DFT results

compound	symmetry	case	measured	functional	remark	ω_max(Γ) [cm^-1]
CaAlGa3O7	P1	+2% uniaxial strain along [010]	-	HSE06	without LO-TO splitting	878
chalcopyrite CuGaSe2	-	-	highest zone-centre phonon 273 cm⁻¹ (chalcopyrite, single crystal, E mode, Raman)	PET-OMat-S+D3(BJ) (machine-learned potential)	without LO-TO splitting	245
zinc-blende BeTe	-	+2.25% shear strain between [110] and [001]	BeTe (F-43m): highest zone-centre phonon 461 cm⁻¹ (film, Raman scattering)	GFN1-xTB (tight binding)	without LO-TO splitting	634
Hf2MnRh	P4/mmm	-	-	PBEsol	without LO-TO splitting	239
ordered KAuSe1.5S0.5	Amm2	on the lattice of Rb2Au2Se3S	-	r2SCAN	without LO-TO splitting	305
ZrSi2	Cmcm	-1.5% uniaxial strain along [100]	-	PET-OMat-S (machine-learned potential)	without LO-TO splitting	428
omega-phase Zr	-	-	-	HSE06	without LO-TO splitting	166
SiO2	P6322	+0.8% uniaxial strain along [0001]	unstrained SiO2 (rutile (stishovite), P42/mnm): highest zone-centre phonon 967 cm⁻¹ (Raman scattering)	non-SCC DFTB (tight binding)	without LO-TO splitting	1225
C40 VSi2	-	+1.5% shear strain between [11-20] and [1-100]	-	PBEsol	without LO-TO splitting	428
zinc-blende CdSe	-	-3% uniaxial strain along [110]	unstrained CdSe (zincblende, F-43m): zone-centre TO phonon 169 cm⁻¹ (300 K)	SevenNet-l3i5 (machine-learned potential)	without LO-TO splitting	166
V5Si	R-3m	-	-	HISS	doubtful: the cells may differ in a second way, such as a distortion that only some of them made, so their differences needn't come from the stated change; without LO-TO splitting	521
Mg3N2	R-3c	-	-	PBEsol	without LO-TO splitting	554
Sc3In2AlN6	P-3m1	-	-	PBEsol	without LO-TO splitting	667
ordered Mg0.5Zn0.5Te	P-4m2	-2.25% biaxial strain in the (001) plane, other dimensions held	-	PBEsol	without LO-TO splitting	316
ScMoFe4	F-43m	-	-	PBEsol	without LO-TO splitting	348
HfAuCu4	F-43m	-	-	HSE06	without LO-TO splitting	326
MgTaPt2	P4/mmm	-	-	HSE06	without LO-TO splitting	292
BGa4P4Sb	R3m	-	-	r2SCAN	without LO-TO splitting	563
Cs3CuF6	P-1	at 4 GPa	-	r2SCAN	without LO-TO splitting	532
delafossite PdCoO2	R-3m	+1.6% biaxial strain in the (10-10) plane	unstrained PdCoO2 (delafossite, R-3m): highest zone-centre phonon 730 cm⁻¹ (single crystal)	PET-OMat-S (machine-learned potential)	without LO-TO splitting	653
AuPN2	I-42d	-	-	PET-OMat-S (machine-learned potential)	without LO-TO splitting	1024
Cd4PbS4Se	R3m	on the lattice of Cd4HgS4Se	-	r2SCAN	without LO-TO splitting	323
K2Na2HfTe4	C222	-	-	HISS	without LO-TO splitting	222
Ta5W	P-3m1	-	-	r2SCAN	without LO-TO splitting	179
Ir7In	Fm-3m	-	-	HSE06	without LO-TO splitting	237
W5Pt	Cmmm	-	-	MACE-MPA-0 (machine-learned potential)	without LO-TO splitting	149
ordered Ge0.75Sn0.25C	Pm	-	-	r2SCAN	without LO-TO splitting	1094
ordered Cs0.5Rb0.5CdP	P4mm	-	-	PBEsol	without LO-TO splitting	247
CaMg2H6	P4/mmm	-	-	PBE0	without LO-TO splitting	1786
TiSi2C3	Imm2	-	-	PBEsol	without LO-TO splitting	786
K2SCl4	I4/mmm	-	-	vdW-DF2	without LO-TO splitting	227
ordered Sn0.125Si0.875	Pmm2	-	-	PBEsol	without LO-TO splitting	496